| compound | symmetry | system | theory | remark | result | observed |
|---|---|---|---|---|---|---|
| KMnH<sub>3</sub> | Pm-3m | spins alternating (001) planes | GGA-PBEsol | doubtful | average DOS within approximately ±0.4 eV of the Fermi level 0.264 states/eV per atom | - |
| 4H-ZnS | - | +0.8% biaxial strain in the (0001) plane | HSE06@PBE | - | calculated band gap 3.4 eV | unstrained ZnS (4H, P63mc): band gap 3.85 eV |
| CaTaO<sub>3</sub> | Pm-3m | -0.75% uniaxial strain along [110] | SevenNet-l3i5 (machine-learned potential) | - | total energy per atom referenced to zero strain 0.179 meV atom⁻¹; stress along the uniaxial loading direction (positive for tension) -0.585 GPa | - |
| Ga5PAs4 | R3m | - | r²SCAN+D3(BJ) | doubtful: it includes the strain energy of another functional's geometry | formation energy from the elements -0.5 eV per atom | - |
| ordered GaAs<sub>0.8</sub>Sb<sub>0.2</sub> | Cm | - | r²SCAN+D3(BJ) | - | electron effective mass m* 0.04 m_0 | - |
| β-FeB | Pnma | - | GGA-PBEsol | doubtful | average DOS within approximately ±0.2 eV of the Fermi level 0.863 states/eV per atom | - |
| SrNbO3 | Pm-3m | on the lattice of SrFeO3 | r²SCAN | doubtful | average DOS within approximately ±0.2 eV of the Fermi level 0.194 states/eV per atom | - |
| Hg2GeSe4 | C2 | - | PET-OMAD-S (machine-learned potential) | - | volume per atom 26 A^3/atom | Hg2GeSe4 (I-4): volume 25.87 Å³/atom (150 K, diffraction) |
| CsMnCl<sub>3</sub> | R3m | - | r²SCAN | - | largest single-site spin moment (m<sub>max</sub>) 4.378 Bohr magnetons | - |
| zinc-blende CuCl | F-43m | +4.5% uniaxial strain along [110] | GGA-PBE | - | calculated density 4.082 g cm⁻³; mean nearest-neighbour (NN) spacing 2.353 angstrom; shortest Cl–neighbor distance in the first coordination shell 2.353 angstrom; longest Cl bond length in the first coordination shell 2.366 angstrom; mean transverse strain ε<sub>trans</sub> -1.749 % | unstrained CuCl (nantokite, F-43m): density 4.136 g/cm³ (synthetic) |
| B2 NbRu | Pm-3m | - | TPSS | - | volume per atom 16 A^3/atom | volume 16.14 Å³/atom (diffraction) |
| ordered MoS<sub>0.25</sub>Se<sub>0.25</sub>Te<sub>1.5</sub> | Pm | - | PBE+D3(BJ) | - | calculated minimum direct band gap 0.699 eV | - |
| Ga<sub>8</sub>NAs<sub>4</sub>Sb<sub>3</sub> | P3m1 | - | GGA-PBEsol | - | average DOS within approximately ±0.4 eV of the Fermi level 0.116 states/eV per atom | - |
| In8Te2Se3S3 | P3m1 | - | PBE0 | - | calculated band gap 1.5 eV | - |
| AuSbAsI | P3m1 | at 2 GPa | LDA | - | calculated band gap 0.0 eV | - |
| Cd<sub>2</sub>MgTe<sub>3</sub> | I-4m2 | - | GGA-PBE | - | bulk modulus B<sub>0</sub> 35 GPa | - |
| Mo5B6 | Cmmm | -1.5% biaxial strain in the (001) plane | GGA-PBEsol | - | volume per atom 10 A^3/atom | - |
| ZrMnCu<sub>2</sub> | P4mm | on the lattice of ZrTiCu2 | GGA-PBE | - | net spin moment 0.9 μB per atom | - |
| ordered Hg<sub>0.25</sub>Zn<sub>0.75</sub>Se<sub>0.5</sub>Te<sub>0.5</sub> | Pm | - | HSE06 | - | calculated minimum direct band gap 1.120 eV | - |
| PbZnSeTe | R3m | - | TASK | - | calculated minimum direct band gap 2.199 eV | - |
| ScAlO3 | R3c | at 4 GPa | GGA-PBEsol | - | length of lattice vector a 5.046 angstrom; c-axis lattice parameter 12.99 angstrom; calculated density 4.172 g cm⁻³; mean nearest-neighbour (NN) spacing 1.901 angstrom; shortest O–neighbor distance in the first coordination shell 1.865 angstrom; longest O bond length in the first coordination shell 2.196 angstrom | ScAlO3 (perovskite, Pnma) at ambient pressure: density 4.28 g/cm³ |
| Co10Pd5Ni | Pm | +1% uniaxial strain along [001] | GGA-PBEsol | - | net spin moment 1.3 μB per atom | - |
| Ag | R-3m | at 2 GPa | LDA | - | average DOS within approximately ±0.2 eV of the Fermi level 0.282 states/eV per atom; Fermi-surface average of v<sub>F</sub> 12.88 10⁵ m/s | - |
| zinc-blende InBi | - | +1% biaxial strain in the (110) plane | GGA-PBEsol | - | calculated density 7.074 g cm⁻³; mean nearest-neighbour (NN) spacing 2.909 angstrom; shortest Bi–neighbor distance in the first coordination shell 2.909 angstrom; longest Bi bond length in the first coordination shell 2.915 angstrom; ε<sub>⊥</sub> (normal to the (110) plane) -0.991 % | - |